DFT results

BeAl$_{2}$SiN$_{4}$ (Pmn2$_{1}$)
functional: DFT-r2SCAN
heat of formation: -1.49 eV/atom

Ti$_{3}$RhC$_{2}$(10$\bar{1}$1) (P6$_{3}$/mmc)
functional: DFT-r2SCAN
surface formation energy: 2.30 J m-2

Mg$_{2}$CdSeS$_{2}$ (Cmc2$_{1}$)
functional: the study of doping limits (r2SCAN+rVV10, against HSE06's band edges)
n-type dopability limit below the conduction-band minimum (CBM): -0.17 eV
p-type doping limit above the VBM: 0.22 eV
min(n-type doping limit below CBM, p-type doping limit above VBM): -0.17 eV

Ir2GaGe2 (P-3m1), (0001) surface
functional: DFT-r2SCAN
E$_{vac}$ − E$_{F}$: 4.75 eV

ScFeSi (Pnma), no spin
functional: r2SCAN+rVV10
heat of formation: -0.53 eV/atom

Ta$_{3}$C$_{2}$ (P$\bar{3}$m1)
functional: DFT-r2SCAN
calculated bandgap: 0.00 eV

Hf$_{2}$NbGe$_{2}$(100) (P4/mbm)
functional: r2SCAN+rVV10
E$_{vac}$ − E$_{F}$: 4.05 eV

Cu$_{2}$MgGeTe$_{3}$S(001) (Cm)
functional: r2SCAN+rVV10
semi-local DFT electron affinity (EA): 4.14 eV
semilocal IP: 4.78 eV

cubic PbHfO3 (Pm-3m), (210) surface
functional: DFT-r2SCAN
remark: perhaps lowered by a distortion
surface formation energy: 1.04 J m-2

Y$_{2}$MoO$_{3}$(SeO$_{3}$)$_{3}$ (P$\bar{1}$)
functional: DFT-r2SCAN
magnetization M: 0.00 μB/atom

iron(II) thiocyanate (C2/m)
functional: r2SCAN+rVV10
crystal density: 2.49 g cm⁻³
formation energy ΔE$_{cp}$ relative to the most competing phases: 365 meV atom⁻¹
E$_{coh}$: 5.05 eV/atom

Ir2Si (Pnma), (010) surface
functional: DFT-r2SCAN
surface formation energy: 2.42 J m-2

Cr3Si-type trimolybdenum silicide(100)
functional: DFT-PBEsol
surface formation energy: 2.93 J m-2

Nd$_{2}$SiS$_{5}$ (P2$_{1}$/c)
functional: DFT-r2SCAN
average electron effective mass: 1.71 m_e

Ga7Ti8SbF48 (P-1)
functional: r2SCAN+U
K$_{0}$: 29 GPa

Ni3B (Pnma)
functional: DFT (LDA)
heat of formation: -0.32 eV/atom
expt.: formation enthalpy = -88.9 kJ/mol, or -0.23 eV/atom (orthorhombic, 298 K)

yttrium phosphate (P2$_{1}$/c)
functional: DFT-HSE06
atomic volume: 11.4 Å3/atom
expt.: YPO4 (I41/amd): volume = 11.87 Å³/atom (diffraction)

Fe$_{2}$Co$_{5}$Be(031) (Pbam)
functional: DFT-r2SCAN
surface formation energy: 2.47 J m-2

Tl$_{2}$Cu$_{2}$SnTe$_{4}$ (Ibam)
functional: DFT-HSE06
magnetization M: 0.00 μB/atom

Mg$_{2}$ZnO$_{3}$ (Immm)
functional: DFT-HSE06
calculated min. direct gap: 5.38 eV

Cu$_{3}$NbO$_{4}$ (I$\bar{4}$2m)
functional: DFT-r2SCAN
heat of formation: -1.35 eV/atom

SiS2 (P21/c), Se on Si's site
functional: the study of a defect in DD-RSH-CAM (with r2SCAN+rVV10's lattice and size correction)
DD-RSH-CAM donor transition level below the conduction band minimum: 3.54 eV
DD-RSH-CAM acceptor ionisation energy of the defect, measured from the valence band edge: 3.28 eV
distance of the deepest charge transition level from the closer band edge, calculated with DD-RSH-CAM: 1.73 eV

Na$_{6}$Hf$_{2}$O$_{7}$ (C2/c)
functional: r2SCAN+rVV10
magnetization M: 0.00 μB/atom

Cd$_{4}$SeS$_{3}$ (Pmn2$_{1}$)
functional: a calculation of effective masses (r2SCAN on HSE06+D3's structure, without spin-orbit coupling)
VB1–VB2 splitting at the VBM: 0.01 eV